According to PBE, Ga4S2SeTe (space group Fmm2, #42) (remark: doubtful: it includes the strain energy of another functional's geometry) has a formation energy from the elements of -0.46 eV/atom.
At the PBE level, AsCaIMg (space group Pmm2, #25) shows a formation energy from the elements of -0.92 eV/atom.
According to PBEsol, Pt4SiHf3 (space group Pm) has a formation energy from the elements of -0.97 eV/atom.
According to r2SCAN, BiKO6Ti2 (space group I-42m, #121) (remark: doubtful: it includes the strain energy of another functional's geometry) has a formation energy from the elements of -2.64 eV/atom.
At the LDA level, O5PbW (space group Amm2, #38) (remark: doubtful: it includes the strain energy of another functional's geometry) shows a formation energy from the elements of -1.76 eV/atom.
According to RPBE, C2Cr4GaSi (space group P-6m2, #187) (remark: doubtful: it includes the strain energy of another functional's geometry) has a formation energy from the elements of -0.11 eV/atom.
According to AM05, Fe2MnNi9 (space group P4/mmm, #123) (remark: doubtful: it includes the strain energy of another functional's geometry) has a formation energy from the elements of -0.07 eV/atom.
According to PBEsol, Co3FeNi3Pt (space group P-4m2, #115) has a formation energy from the elements of -0.04 eV/atom.
According to r2SCAN, MgO2Pb (space group P4/nmm, #129) (remark: doubtful: it includes the strain energy of another functional's geometry) has a formation energy from the elements of -1.92 eV/atom.
According to PBEsol, GeS2Sc2Te2 (space group I-4m2, #119) has a formation energy from the elements of -1.03 eV/atom.
According to PBEsol, BiLuO6Sc2 (space group P4/mmm, #123) has a formation energy from the elements of -2.58 eV/atom.
According to PET-OMat-S+D3(BJ) (machine-learned potential), AlIMgSe2 (space group P2/m, #10) has a formation energy from the elements of -0.76 eV/atom.
At the PBE level, Ag3Sb (space group Pm-3m, #221) shows a formation energy from the elements of 0.03 eV/atom. Experimentally, Ag3Sb (Pmm2) has a formation enthalpy of 1.13 kJ/mol (powder, EMF of galvanic cells against temperature).
According to MACE-MPA-0 (machine-learned potential), C2SiW (space group P3m1, #156) has a formation energy from the elements of 0.09 eV/atom.
At the SevenNet-l3i5 (machine-learned potential) level, LiScS2 (space group P3m1) shows a formation energy from the elements of -1.57 eV/atom.
At the PBEsol level, HfSe4Sn (space group Imma, #74) shows a formation energy from the elements of -0.78 eV/atom.
According to PBE+U, Ba2NiGaF9 (space group P21) has a formation energy from the elements of -3.42 eV/atom.
At the PBEsol level, Mg3Zn2O5 (space group R-3m) shows a formation energy from the elements of -2.22 eV/atom.
According to PET-MAD-S 1.6 (machine-learned potential), In3GaP4 (space group P-43m) has a formation energy from the elements of -0.39 eV/atom.
According to PBEsol, Li2SrSiO4 (space group P3121) has a formation energy from the elements of -2.77 eV/atom.
At the PBE+D3(BJ) level, TiPt3SSe7 (space group Pm) shows a formation energy from the elements of -0.53 eV/atom.
According to PBEsol, HfPtSe4 (space group P2/m) (remark: doubtful: it includes the strain energy of another functional's geometry) has a formation energy from the elements of -0.77 eV/atom.
According to PBE, 6H-carborundum (space group P6_3mc, #186) has a formation energy from the elements of -0.27 eV/atom. Experimentally, it has a formation enthalpy of -65.2 kJ/mol, or -0.338 eV/atom (6H, 298 K).
At the PBE+U level, AlClEuF4 (space group Pmmn, #59) shows a formation energy from the elements of -3.68 eV/atom.
At the PBE level, NbNiAl2 (space group I-4m2) (remark: doubtful: it includes the strain energy of another functional's geometry) shows a formation energy from the elements of -0.27 eV/atom.
According to PET-OMAD-S+D3(BJ) (machine-learned potential), HfS6SnZr (space group P3m1, #156) has a formation energy from the elements of -1.34 eV/atom.
According to MACE-MPA-0 (machine-learned potential), Al2CrN3 (space group Pmmn, #59) (remark: not the ground state) has a formation energy from the elements of -0.92 eV/atom.
According to MACE-MPA-0 (machine-learned potential), BiO6Sr2Ta (space group Pmm2, #25) (remark: doubtful: it includes the strain energy of another functional's geometry) has a formation energy from the elements of -2.60 eV/atom.
At the LDA level, AuInS (space group Cmme, #67) shows a formation energy from the elements of 0.00 eV/atom.
At the PBE level, MoW (space group R-3m, #166) shows a formation energy from the elements of 0.39 eV/atom.
According to SevenNet-l3i5+D3(BJ) (machine-learned potential), GeO7Sc2Ti (space group Cmc2_1, #36) has a formation energy from the elements of -2.79 eV/atom.
According to PBEsol, Cl12Cs4GaNb (space group R-3m, #166) has a formation energy from the elements of -1.67 eV/atom.